compound	symmetry	system	measured	method	remark	result
Mg3Y3Pt2Al	P-62m	-	-	PET-OMAD-S (machine-learned potential)	-	minimum optical phonon frequency ω_min at the Γ point (imaginary modes negative) 77.48 cm-1
InGa5Te4S2	Cm	free-standing 2D crystal, N = 2 layers	-	BEEF-vdW	-	electron band mass 0.32 m₀
Ca2LaN2 (11-20)	R-3m	film thickness 3.7 Å	-	r2SCAN	-	surface formation energy 0.62 J m⁻²
NbW2 (10-10)	P-3m1	film thickness 7.8 Å	-	MACE-MPA-0 (machine-learned potential)	-	surface formation energy 3.19 J m⁻²
MoReS4	Pmmn	-	-	rev-vdW-DF2	-	volume per atom 17.6 Å3/atom
CaAlSi	I4_1md	-	-	PBEsol	-	D(E) averaged from about 0.2 eV below to about 0.2 eV above EF 0.354 states/eV per atom
Ag2GaBS4	I-4	-	-	PBEsol	-	volume per atom 18.3 Å3/atom
NbW3Al2N6	R3	point defect C_N (site 3 of 4), 16.7% C-doped	-	r2SCAN+SOC	-	D(E) averaged from about 0.4 eV below to about 0.4 eV above EF 0.343 states/eV per atom
Ca2AlF8 (100)	C2/m	film thickness 13.1 Å	-	r2SCAN	-	surface formation energy 0.68 J m⁻²
Sr2NiCu3Si2	P3m1	neutral Si-on-Cu antisite (site 1 of 3), 32-atom cell	-	HSE06	-	D(E) averaged from about 0.4 eV below to about 0.4 eV above EF 0.317 states/eV per atom
Pd3In (100)	Pmmn	film thickness 9.2 Å	-	HSE06	doubtful: it includes the strain energy of another functional's geometry	surface formation energy 1.21 J m⁻²
NbMoS2Se2	Pm	point defect P_Se (site 4 of 4), 1/8 substitution	-	r2SCAN	doubtful: it includes the strain energy of another functional's geometry	ΔE_sub 1.59 eV
Y4InSe2S	I4/mmm	-	-	MS0	-	volume per atom 24.8 Å3/atom
pilsenite (Bi4Te3)	-	-	a = 4.447 Å (powder XRD)	r2SCAN	-	lattice constant a 4.470 Å; c-axis length 43.63 Å
Ta2Si	I4/mcm	Pb substituting for Ta, 1 in 16	-	HSE06	-	ΔE_sub 4.02 eV
Cd4Se3Te	Amm2	point defect Sb_Te, 1/4 substitution	-	r2SCAN	-	lattice constant a 4.353 Å; length of lattice vector b 8.845 Å; c-axis length 12.60 Å; doped-site bond distance d_avg, averaged over the 4 nearest neighbours 2.753 Å; per-atom volume change ΔV/V0 -0.189 %
Pd3Te4	I4_1/amd	-	-	HSE06	-	D(E) averaged from about 0.4 eV below to about 0.4 eV above EF 0.436 states/eV per atom
BaLa2Co (11-20)	P-3m1	film thickness 8.1 Å	-	HSE06	-	vacuum work function 2.57 eV
LiTbSe2 (11-20)	R-3m	film thickness 4.0 Å	-	HSE06	-	magnetization M 1.50 μB/atom
AgIn4	I4/mmm	point defect V_Ag[0], Ag-rich limit, 25-atom supercell	-	PET-OMat-S (machine-learned potential)	-	formation energy 0.02 eV
HfAuN	I4/mmm	(100) surface, 7.7 Å film	-	PBEsol	doubtful	D(E) averaged from about 0.2 eV below to about 0.2 eV above EF 0.372 states/eV per atom
NbW6CN6	P3m1	-	-	r2SCAN	-	D(E) averaged from about 0.4 eV below to about 0.4 eV above EF 0.419 states/eV per atom
Zn2SiSe4	I-42d	-	-	HSE06	-	calculated energy gap 2.38 eV
RbHgGaF6	P312	point defect V_F[0], supercell of 27 atoms	-	r2SCAN	doubtful: the result may have an error that comes from the set-up or the analysis	average displacement of first-nearest-neighbor atoms away from the defect site 0.375 Å